- RbLaIn$_{2}$Cl$_{6}$ (R3): r2SCAN+rVV10+SOC (remark: doubtful: it relaxed to a cell whose proportions differ from the given one's by over 8%) calculated band gap 3.46 eV
- rhombohedral elemental selenium (R-3), under 8 GPa pressure: HSE06+D3 calculated band gap 1.52 eV; vs experiment: Se (rhombohedral (Se6 rings), R-3) at ambient pressure: band gap = 1.9 eV
- CaPbHf$_{2}$O$_{6}$ (Imm2), under biaxial strain of +3% in the (100) plane: B1WC calculated band gap 4.29 eV
- Ga4CO4 (Cmc21): LDA calculated band gap 2.74 eV
- AuAgIn$_{3}$Sn (Pmm2), under 3 GPa pressure: HSE06 calculated band gap 0.00 eV
- Se$_{3}$S (P1): HSE06+D3 calculated band gap 2.32 eV
- KAg2SbSe4 (I-42m): HSE06 (remark: doubtful) calculated band gap 1.08 eV
- SbInTe$_{2}$ (R-3m): BEEF-vdW calculated band gap 0.00 eV
- HfNiAg (I4mm): HSE06 calculated band gap 0.00 eV
- PtCu$_{2}$Sn$_{2}$ (P-6m2): PBEsol calculated band gap 0.00 eV
- Lu$_{3}$Al (Pm-3m), cell parameters taken from La$_{3}$Al: HSE12s calculated band gap 0.00 eV
- Hf2Zr2O (P4/mmm): HISS calculated band gap 0.00 eV
- ordered In$_{0.5}$Ga$_{0.5}$P (Pmc2$_{1}$): HSEsol calculated band gap 1.74 eV; vs experiment: In0.5Ga0.5P (phase not stated): band gap = 1.8 eV
- RbErTe$_{2}$ (R-3m): PBEsol calculated band gap 0.00 eV
- wurtzite GaP (P63mc): HSE06 calculated band gap 2.18 eV; vs experiment: GaP (wurtzite, P63mc): band gap = 2.13 eV (nanostructure, 4 K)
- Be2Hg2STe3 (Pmm2): evGW0@r2SCAN calculated band gap 1.14 eV
- 15R-carborundum, +1.6% [11-20] uniaxial strain: HSE06 calculated band gap 2.68 eV; vs experiment: unstrained SiC (15R, R3m): band gap = 3.0 eV (indirect)
- CsSrTlCl$_{6}$ (P312): GW (G0W0@HSE06) calculated band gap 5.52 eV
- AlGeO$_{3}$ (P-31m), under 5 GPa pressure: evGW0@PBEsol calculated band gap 6.65 eV
- Zr2CO (R3m): WC calculated band gap 0.00 eV
- trigonal barium silicide (P-3m1), -2.4% [11-20] uniaxial strain: PBEsol calculated band gap 0.00 eV; vs experiment: unstrained BaSi2 (phase not stated): band gap = 1.3 eV (indirect, approximate)
- elemental bismuth-I, under biaxial strain of -0.8% in the (11-20) plane: HSE06 calculated band gap 0.00 eV; vs experiment: unstrained Bi (R-3m): smallest direct gap = 0.01 eV (semimetal, gap at L point, approximate)
- corundum divanadium trioxide (R-3c), under biaxial strain of -2% in the (10-10) plane: optB88-vdW+U calculated band gap 0.00 eV; vs experiment: unstrained V2O3 (phase not stated): band gap = 0.6 eV (approximate, insulating phase below about 150 K)
- Pb$_{4}$CdSe$_{5}$ (I4/m): HSE06 calculated band gap 1.19 eV
- NbPt2Cu (P4/mmm): HISS calculated band gap 0.00 eV
- Nb$_{2}$W$_{5}$ (R-3m): HISS calculated band gap 0.00 eV
- ordered Cd$_{0.4}$Zn$_{0.6}$S$_{0.4}$Se$_{0.6}$ (R3m), under biaxial strain of -1% in the (11-20) plane: LDA calculated band gap 0.69 eV
- SrAg$_{2}$Ga (R-3m), uniaxial strain ∥ [1-100]: +1.6%, transverse dimensions constant: HSE06 calculated band gap 0.00 eV
- LuSbO$_{4}$ (I4$_{1}$/a): r²SCAN calculated band gap 3.05 eV
- CuPt-ordered In$_{0.5}$Al$_{0.5}$P (R3m), +2% [0001] uniaxial strain: optB88-vdW calculated band gap 1.28 eV; vs experiment: In0.5Al0.5P (alloy, F-43m): smallest direct gap = 2.61 eV (film, 6e+17 carriers per cm³, p-type cladding layer in laser structure, photoreflectance)
- Ta$_{2}$Nb$_{2}$Pt (Cm): r²SCAN calculated band gap 0.00 eV
- Zr2V2CN3 (Pm): HISS calculated band gap 0.00 eV